DFT results

With DFT (PBEsol), we obtain for ZrPtGa (P-62m) a volume of 17.3 Å3/atom. Calculations on tetragonal Mo8 Zn1 (I4/mmm) with PET-OMat-S (machine-learned potential) yield a volume of 15.6 Å3/atom. With PET-OMat-S (machine-learned potential), we obtain for YMnPdGe2 (I-4m2) a volume of 18.2 Å3/atom. Calculations on rhombohedral La1 O2 Rb1 (R-3m) with DFT (PBEsol) yield a volume of 19.3 Å3/atom. Measurements on it find a volume of 19.82 Å³/atom (diffraction). With SevenNet-l3i5 (machine-learned potential), we obtain for rhombohedral Pb2 S1 Te1 (R-3m) a volume of 31.0 Å3/atom. Calculations on monoclinic Cd5 Mg1 Se3 Te3 (Pm) with WC yield a volume of 30.5 Å3/atom. Calculations on chalcopyrite ZnSnAs2 (I-42d) (+1.5% (001) biaxial strain) with PET-OMat-S (machine-learned potential) yield a volume of 26.7 Å3/atom. In the lab, unstrained ZnSnAs2 (I-42d) shows a volume of 25.04 Å³/atom (diffraction). With TPSS, we obtain for hexagonal As2 Mg6 Mn1 (P-62m) (under uniaxial strain of -1.5% in the [0001] direction) a volume of 20.1 Å3/atom. Calculations on orthorhombic Ca3 Cd1 S4 (Pmmm) with r2SCAN meta-GGA yield a volume of 22.5 Å3/atom. Calculations on trigonal C6 Cu3 Fe1 N6 (P-31m) with DFT (PBEsol) (remark: doubtful) yield a volume of 15.6 Å3/atom. Calculations on tetragonal Ga1 Ni2 Pt1 (I-4m2) with MACE-MPA-0 (machine-learned potential) yield a volume of 12.8 Å3/atom. With SevenNet-0 (machine-learned potential), we obtain for monoclinic Cu2 Hg1 Se1 Te3 Ti1 (Cm) a volume of 28.5 Å3/atom. With r2SCAN meta-GGA, we obtain for monoclinic Al1 As5 In5 N1 (Cm) a volume of 24.9 Å3/atom. Calculations on orthorhombic Co3 Y4 Zn1 (Pmm2) (+0.5% (010) biaxial strain) with MACE-MPA-0 (machine-learned potential) yield a volume of 21.2 Å3/atom. Calculations on C4H4Cl2HgN2O (P21/c) (at 1.5 GPa) with HSE06+D3 yield a volume of 12.5 Å3/atom. Experiment gives C4H4Cl2HgN2O (P21/c) at ambient pressure a volume of 13.60 Å³/atom (295 K, diffraction). With SCAN+rVV10, we obtain for hexagonal Cs1 S2 Yb1 (P63/mmc) a volume of 27.4 Å3/atom. With r2SCAN meta-GGA, we obtain for trigonal O49 Zr27 (P3m1) (-0.8% (11-20) biaxial strain) a volume of 11.5 Å3/atom. Calculations on cubic O8 Ti1 Zr3 (P-43m) with r2SCAN-L yield a volume of 11.0 Å3/atom. Calculations on HfZr2VS8 (C222) with WC yield a volume of 21.4 Å3/atom. With r2SCAN meta-GGA, we obtain for Ca3Hf2S7 (I4/mmm) a volume of 24.0 Å3/atom. With DFT (PBEsol), we obtain for rhombohedral Br6 Pd1 Sr1 (R-3) a volume of 29.2 Å3/atom. Calculations on monoclinic Ir3 Nb4 Pt1 (P2/m) (at 2.5 GPa) with SG4 yield a volume of 15.5 Å3/atom. Calculations on hexagonal Ru2 Ta1 (P6422) (at 2 GPa) with PET-MAD-S 1.6 (machine-learned potential) yield a volume of 15.2 Å3/atom. With PET-OMat-S (machine-learned potential), we obtain for tetragonal N1 Ta1 Ti1 (P4/nmm) a volume of 12.9 Å3/atom.